Computed values

Experimentally, unstrained NiWO4 (P2/c) has an ordered moment of 2.25 μB (single crystal, for Ni, single-crystal neutron diffraction). DFT-HSE06 gives wolframite NiWO<sub>4</sub> (biaxially strained by -1% in the (001) plane) (remark: not the ground state) a maximum spin magnetic moment on a single atom of 1.752 Bohr magnetons, an E(ε) − E(0) of 2.098 meV atom⁻¹ and a mean in-plane stress σ<sub>∥</sub> (positive = tensile) of -3.114 GPa.
DFT-PBEsol gives Co<sub>2</sub>Al<sub>3</sub>Si (space group Pn-3m) an average DOS within approximately ±0.4 eV of the Fermi level of 0.622 states/eV per atom, a Hill shear modulus of 55.04 GPa, a VRH-averaged elastic modulus E of 146.0 GPa, a highest phonon frequency at q = 0 for the cell used in the calculation of 368.4 cm⁻¹, an energy of mixing ΔE<sub>mix</sub> (reference states: CoSi<sub>2</sub> and CoAl<sub>2</sub>, both in space group Fm-3m) of -9.201 meV atom⁻¹ and a Poisson's ratio ν<sub>H</sub> in the Hill approximation of 0.326.
MACE-MPA-0 (machine-learned potential) predicts that Cu<sub>2</sub>CdSnS<sub>2</sub>Te<sub>2</sub> (space group Fmm2) (under an applied pressure of 2 GPa) (remark: without LO-TO splitting) has a highest Γ-point phonon frequency of 287 cm⁻¹.
DFT-r2SCAN predicts that WAlO<sub>4</sub> (space group Cmmm) (biaxially strained by +2% in the (001) plane) (remark: without LO-TO splitting) has a highest Γ-point phonon frequency of 843 cm⁻¹.
rSCAN gives NbNiCuIn (space group F-43m) (lattice parameters set to HfNiCuIn values) a net spin moment of 0.00 μB per atom.
LDA+U predicts that CdB2GeO6 (space group R-3) has a CBM effective mass of 0.50 m_0.
DFT-HSE06 predicts that V3Cr2W7 (space group Immm) (+2.4% biaxial strain in the (100) plane) has an atomic volume of 14.7 A^3/atom.
PET-OMat-S (machine-learned potential) gives CuRh<sub>2</sub> (space group P-3m1) an atomic volume of 13.5 A^3/atom.
HISS gives Ti<sub>2</sub>Rh (space group I4/mmm) a wavenumber of the lowest-lying optical phonon at the Brillouin zone centre (negative if imaginary) of 182.6 cm⁻¹.
DFT (LDA) gives Cs<sub>2</sub>SnCl<sub>3</sub>I (space group I4mm) (remark: without LO-TO splitting) a highest Γ-point phonon frequency of 179 cm⁻¹.
DFT (LDA) gives HfGaAl (space group P-6m2) an atomic volume of 16.6 A^3/atom.
PBEsol+DMFT predicts that LaCoPtAs<sub>2</sub> (space group I-4m2) has a largest paramagnetic-state d-shell local moment at long times of 0.957 Bohr magnetons, a largest unscreened (instantaneous) d-shell local moment of 1.581 Bohr magnetons and a mass enhancement m*/m of 2.753.